Calculated properties

SrBa2B2O6 [R-3m, rhombohedral] was studied in DD-RSH-CAM, where its calculated E_g equals 6.97 eV. Within DFT (r2SCAN), Ag3Pt [Pm-3m, cubic] (+2% strain along the [001] axis, no transverse cell relaxation) is found to have a calculated E_g of 0.00 eV. Within hybrid DFT (HSE06), CoN [F-43m] (-1.5% uniaxial strain along [110]) is found to have a calculated E_g of 0.00 eV. TiLuSi [P4/nmm, tetragonal] (constrained to the LuTiGe lattice) was studied in hybrid DFT (HSE06), where its calculated E_g equals 0.00 eV. Pb6S3Se2Te [C2/m, monoclinic] was studied in DFT (PBEsol), where its calculated E_g equals 0.20 eV. Cd3BeTe4 [Pmm2, orthorhombic] was studied in DFT (PBEsol), where its calculated E_g equals 1.05 eV. Cu2AgAsTe4 [I-42m, tetragonal] (biaxially strained by +0.8% in the (001) plane) was studied in hybrid DFT (HSE06) (remark: doubtful), where its calculated E_g equals 0.29 eV. A15 V3Ir [Pm-3n] (+1.2% biaxial strain in the (111) plane) was studied in hybrid DFT (HSE06), where its calculated E_g equals 0.00 eV. In the lab, unstrained V3Ir (A15, Pm-3n) shows a band gap of 0 eV (a metal, no gap). Y3H3I2ClBr3 [Cm] (on the lattice of Ac3H3I2ClBr3) was studied in HISS+SOC, where its calculated E_g equals 4.58 eV. Within HSE03, Si4GeC3 [P-43m, cubic] (biaxially strained by +1.6% in the (001) plane) is found to have a calculated E_g of 0.00 eV. Within hybrid DFT (HSE06), Hg4Zn2S3Se3 [P3m1] (-0.75% biaxial strain in the (0001) plane) is found to have a calculated E_g of 0.42 eV. ZnCdGe2As4 [I-4, tetragonal] was studied in r2SCANh, where its calculated E_g equals 0.84 eV. Mo2InCsO8 [P-3m1, trigonal] was studied in hybrid DFT (HSE06), where its calculated E_g equals 5.89 eV. Within GW (G0W0 from HSE06), AlGaInSb3 [Cc, monoclinic] is found to have a calculated E_g of 1.29 eV. Within DFT (PBEsol), WAs2 [C2/m, monoclinic] (+3% strain along the [010] axis, no transverse cell relaxation) is found to have a calculated E_g of 0.00 eV. Ga2LaGe2 [P-3m1, trigonal] was studied in hybrid DFT (HSE06), where its calculated E_g equals 0.00 eV. Within hybrid DFT (HSE06), Ga2AlInO6 [Cm, monoclinic] is found to have a calculated E_g of 4.07 eV. InNiRhHg [F-43m, cubic] was studied in rVV10, where its calculated E_g equals 0.00 eV. Ti2YN3 [I4/mmm, tetragonal] (constrained to the YZr2N3 lattice) was studied in hybrid DFT (HSE06), where its calculated E_g equals 0.00 eV. GaAlFe6Si4 [I4/mmm, tetragonal] (+3% strain along the [001] axis, no transverse cell relaxation) was studied in HSEsol, where its calculated E_g equals 0.00 eV. RbPbTlBr6 [P312] (+1.5% biaxial strain in the (11-20) plane) was studied in DFT (PBEsol), where its calculated E_g equals 1.38 eV. Within DFT-LDA, CoRuHfSi [F-43m, cubic] is found to have a calculated E_g of 0.00 eV. Within MGGAC, NbBiPb2O6 [P4/mmm, tetragonal] is found to have a calculated E_g of 0.00 eV. Within PBEsol+DMFT, ZnCdMnO3 [P-3m1, trigonal] (remark: not the ground state) is found to have a calculated E_g of 1.51 eV. Within ωB97X, SnAgBr3 [P1, triclinic] (constrained to the AgSnCl3 lattice) is found to have a calculated E_g of 7.11 eV. Within DFT (PBEsol), Ge2SiC [P-4m2, tetragonal] (under an applied pressure of 6 GPa) is found to have a calculated E_g of 0.00 eV. Within DFT (r2SCAN), Ge2Si [P-3m1, trigonal] ((0001) biaxial strain, ε_∥ = +1.5%, ε_⊥ = 0) is found to have a calculated E_g of 0.51 eV. stannite-type SnHgCu2S4 (+2% strain applied along the [110] axis) was studied in optB88-vdW, where its calculated E_g equals 0.00 eV. In the lab, unstrained SnHgCu2S4 (I-42m) shows a band gap of 0.83 eV (powder, UV/Vis/NIR diffuse reflectance). Cd4YSr [I-4m2, tetragonal] (constrained to the SrYGa4 lattice) was studied in DFT (r2SCAN), where its calculated E_g equals 0.00 eV. Within hybrid DFT (HSE06), Ba3SeTe2 [P-3m1, trigonal] is found to have a calculated E_g of 2.40 eV. Within hybrid DFT (HSE06), SnO2 [C2/m, monoclinic] is found to have a calculated E_g of 3.48 eV. Experiment gives SnO2 (phase not stated) a band gap of 3.6 eV (bulk, approximate). Within HSEsol, ZnNiCa [Imma, orthorhombic] is found to have a calculated E_g of 0.00 eV.